{"compound": "CsCl-type ScPt", "method": "PET-OMat-S (machine-learned potential)", "volume per atom [Å3/atom]": 18.1, "lab value": "volume = 17.45 Å³/atom (diffraction)"}
{"compound": "sodium oxide (Na2O)", "space_group": "Fm-3m", "method": "GW (G₀W₀@PBEsol)", "calculated band-gap energy [eV]": 3.75}